DFT results

W2Ag in Fmmm, -1.5% uniaxial strain along [100]
functional: PBE
volume per atom: 16.6 Å³/atom

HfTiSi4 in Amm2
functional: PBE
volume per atom: 15.5 Å³/atom

Na2V3S6Te in P-62m
functional: LDA
volume per atom: 17.7 Å³/atom

TiInO3 in R3c
functional: LDA
volume per atom: 11.0 Å³/atom

body-centered cubic gold
functional: EAM (force field)
volume per atom: 17.3 Å³/atom
measured: Au (Fm-3m): volume = 16.96 Å³/atom (diffraction)

HfTiV2O8 in Pm, -3% biaxial strain in the (001) plane
functional: PET-OMat-S (machine-learned potential)
volume per atom: 17.3 Å³/atom

cubic hafnium dioxide in Fm-3m
functional: vdW-DF-C09
volume per atom: 10.7 Å³/atom
measured: volume = 11.15 Å³/atom (diffraction)

ZrAgZnC2 in I-4m2, -2.4% biaxial strain in the (001) plane
functional: PBEsol
volume per atom: 18.0 Å³/atom

Pb3Se2Te in Immm
functional: PBE
volume per atom: 31.7 Å³/atom

zinc indium selenide in Fmm2
functional: SevenNet-0+D3(BJ) (machine-learned potential)
volume per atom: 26.9 Å³/atom
measured: ZnIn2Se4 (I-4): volume = 26.60 Å³/atom (diffraction)

titanium(IV) fluoride in I4/mmm
functional: LDA
remark: doubtful: it relaxed to a cell whose proportions differ from the given one's by over 8%
volume per atom: 11.1 Å³/atom

MgHfN2 in I-42d
functional: r2SCAN
volume per atom: 14.0 Å³/atom

Ga2NBr in R3m, at 1 GPa
functional: MACE-MPA-0 (machine-learned potential)
volume per atom: 20.7 Å³/atom

ordered Hf0.5Zr0.5N in P-6m2, +2.25% biaxial strain in the (10-10) plane
functional: PET-OMat-S (machine-learned potential)
volume per atom: 12.3 Å³/atom

L12 LuAl3
functional: rev-vdW-DF2
volume per atom: 18.2 Å³/atom

Ga2NP in P-6m2
functional: r2SCAN+D3(BJ)
volume per atom: 17.5 Å³/atom

CdO in F-43m
functional: PBE
volume per atom: 16.9 Å³/atom
measured: CdO (Fm-3m): volume = 12.94 Å³/atom (diffraction)

ordered Cd0.5Hg0.5Se in P3m1
functional: PET-MAD-S 1.6 (machine-learned potential)
volume per atom: 29.3 Å³/atom

Ti2CN in R-3m
functional: PET-OMat-S (machine-learned potential)
volume per atom: 9.9 Å³/atom

In5GaBi6 in P-4m2
functional: PET-OMAD-S (machine-learned potential)
volume per atom: 28.4 Å³/atom

Sn4Ge2Se3Te3 in P2/m, at 8 GPa
functional: PET-MAD-S 1.6 (machine-learned potential)
volume per atom: 24.7 Å³/atom

Fe3Co3Ga2C in P4mm, -1% biaxial strain in the (001) plane
functional: PBE
volume per atom: 11.2 Å³/atom

GeSiC2 in P3m1
functional: SevenNet-l3i5 (machine-learned potential)
volume per atom: 11.3 Å³/atom

ordered Si0.5Ge0.5 in Imm2, +0.8% uniaxial strain along [100]
functional: PBEsol
volume per atom: 21.4 Å³/atom